DFT-PBE predicts that YRe2 in P63/mmc has an atomic volume of 18.8 Å3/atom.
DFT-r2SCAN gives PtS in P42/mmc an atomic volume of 18.7 Å3/atom. In the lab, it shows a volume of 18.36 Å³/atom (diffraction).
r²SCAN+rVV10 gives Ba2As in I4/mmm an atomic volume of 37.1 Å3/atom. Experiment gives it a volume of 38.07 Å³/atom (diffraction).
r²SCAN+rVV10 predicts that TlCuThSe3 in Cmcm has an atomic volume of 26.9 Å3/atom. Experimentally, TlCuThSe3 (Cmcm) has a volume of 26.79 Å³/atom (100 K, diffraction).
DFT-r2SCAN gives Sr2OI2 in Ibam an atomic volume of 32.1 Å3/atom. Measurements on it find a volume of 31.09 Å³/atom (173 K, diffraction).
r²SCAN+rVV10 gives AgSe3I in Pmna an atomic volume of 28.5 Å3/atom. Experimentally, it has a volume of 28.29 Å³/atom (diffraction).
r²SCAN+rVV10 predicts that CsPt4Ga4 in I4/m has an atomic volume of 20.3 Å3/atom.
DFT-r2SCAN gives chalcopyrite magnesium silicon phosphide an atomic volume of 20.9 Å3/atom. When it is measured, the volume is 20.65 Å³/atom (diffraction).
DFT-PBE gives KNi2Si2 in I4/mmm an atomic volume of 19.4 Å3/atom.
vdW-DF-cx gives YTeCl in P21/m an atomic volume of 33.3 Å3/atom.
DFT-r2SCAN predicts that LuCu2Si2 in I4/mmm has an atomic volume of 15.0 Å3/atom.
DFT-r2SCAN gives Nb5NiSn3 in P63/mcm an atomic volume of 18.2 Å3/atom.
r²SCAN+rVV10 gives CuSiBS4 in I-4 an atomic volume of 16.6 Å3/atom.
r²SCAN+U gives BaNiTeO6 in P312 an atomic volume of 14.3 Å3/atom.
vdW-DF3-opt2 predicts that CsAsO3 in R-3 has an atomic volume of 18.7 Å3/atom.
r²SCAN+D4 predicts that Cu3TaTe4 in P-43m has an atomic volume of 25.9 Å3/atom.
r²SCAN+rVV10 predicts that CsAgCu2S2 in C2/m has an atomic volume of 27.3 Å3/atom.
DFT-r2SCAN predicts that PrPt2H2 in P6/mmm has an atomic volume of 13.9 Å3/atom.
r²SCAN+rVV10 predicts that ZrSiSb in P4/nmm has an atomic volume of 20.2 Å3/atom.
r²SCAN+rVV10 gives Hf9Pb4C6 in R-3m an atomic volume of 16.8 Å3/atom.
r²SCAN+rVV10 gives Tl2ZrBr6 in P4/mnc an atomic volume of 31.6 Å3/atom.
DFT-r2SCAN predicts that Ba2Rh5B4 in Fmmm has an atomic volume of 15.1 Å3/atom.
HSE06+D3 gives PbSiF8 in C2/m an atomic volume of 13.2 Å3/atom.
DFT-r2SCAN gives Zr3Al5Sn2 in Cmmm an atomic volume of 19.5 Å3/atom.